Simulation summary

DFT (PBEsol) predicts that orthorhombic ScCu$_{3}$S$_{4}$ (space group Cmmm, #65) has a formation energy from the elements of -0.66 eV per atom.

WC gives trigonal MgCa$_{2}$O$_{3}$ (space group P-3m1, #164) a computed smallest valence-to-conduction band gap at the same k-point of 4.415 eV.

r²SCAN+rVV10 predicts that rhombohedral InGeSbSe$_{4}$ (space group R3m, #160) (shear strain of +6.75% between the [11-20] and [0001] directions) has an energy difference ΔE with respect to the unstrained lattice of 5.868 meV atom⁻¹ and a shear stress of 1.061 GPa.

hybrid DFT (HSE06) predicts that monoclinic GaIn$_{2}$Cd$_{3}$P$_{3}$Se$_{3}$ (space group Cm, #8) (pressure: 1 GPa) (remark: without LO-TO splitting) has a highest optical phonon frequency at Γ of 356 cm^-1.

DFT (LDA) predicts that monoclinic SiBr$_{2}$Cl (space group C2/m, #12) (pressure: 2 GPa) has a lowest q = 0 optical phonon frequency ν$_{opt}$ (minus sign if imaginary) of 47.43 cm^-1.

QSGW gives monoclinic lithium platinate (space group C2/m, #12) a computed band gap of 4.66 eV. Experiment gives it a band gap of 2.3 eV (UV-visible reflectance).

OFR2 gives rhombohedral GaAlMg$_{3}$Se$_{6}$ (space group R3m, #160) (remark: doubtful: the gap is so narrow that the bands may be inverted) a hole effective mass (harmonic mean over directions) of 0.379 m_0.

rigid-ion Morse (force field) predicts that Ba2Er2O5 (space group C2/m) (+2.25% biaxial strain in the (010) plane) has an atomic volume of 17.4 A^3/atom.